Calculated properties

* intermetallic TiBi4 (space group C2/c), zirconium substituting for titanium, sublattice concentration 1/6: r2SCAN meta-GGA lattice parameter a 10.33 Å, b-axis lattice constant 10.31 Å, unit-cell edge length c 5.725 Å, mean dopant–neighbour distance over the 10 closest atoms 3.046 Å, change in average atomic volume 0.684 %
* Ba2IrO4 (barium iridium oxide) (space group I4/mmm): r2SCAN meta-GGA lattice parameter a 4.023 Å, unit-cell edge length c 13.35 Å, volumetric mass density 8.160 g/cm³, mean NN distance 2.216 Å, minimum interatomic distance 2.011 Å; vs experiment: a = 4.03, c = 13.333 Å (K2NiF4-type layered perovskite, tetragonal)
* YCuSe2 (yttrium copper selenide) (space group P3m1): HSE06 hybrid DFT lattice parameter a 4.091 Å, unit-cell edge length c 6.444 Å, volumetric mass density 5.519 g/cm³, mean NN distance 2.540 Å, minimum interatomic distance 2.438 Å; vs experiment: YCuSe2 (trigonal, P-3): density = 5.57 g/cm³ (X-ray)
* Sr2Au2Sb (strontium gold antimonide) (space group Immm), bismuth substituting for antimony, Bi doping level: 16.7%: r2SCAN meta-GGA lattice parameter a 4.668 Å, b-axis lattice constant 6.751 Å, unit-cell edge length c 8.814 Å, mean dopant–neighbour distance over the 4 closest atoms 3.112 Å, change in average atomic volume 0.674 %
* In2Na2SiS6 (space group Cc), boron substituting for silicon, sublattice concentration 1/4: HSE06 hybrid DFT lattice parameter a 12.01 Å, b-axis lattice constant 7.936 Å, unit-cell edge length c 12.31 Å, mean dopant–neighbour distance over the 4 closest atoms 1.921 Å, change in average atomic volume -1.482 %
* Hf3SnO8 (hafnium tin oxide) (space group P2): HSE06 hybrid DFT lattice parameter a 4.879 Å, b-axis lattice constant 5.729 Å, unit-cell edge length c 5.221 Å
* Cu2GeSe3 (space group Cmc2_1): r2SCAN meta-GGA lattice parameter a 11.73 Å, b-axis lattice constant 6.790 Å, unit-cell edge length c 6.499 Å, volumetric mass density 5.603 g/cm³, mean NN distance 2.383 Å, mean interatomic distance between selenium and its 4 nearest neighbouring atoms 2.412 Å; vs experiment: Cu2GeSe3 (tetragonal): density = 5.46 g/cm³
* ZrIr2In (space group P4/mmm): r2SCAN meta-GGA lattice parameter a 4.327 Å, unit-cell edge length c 3.663 Å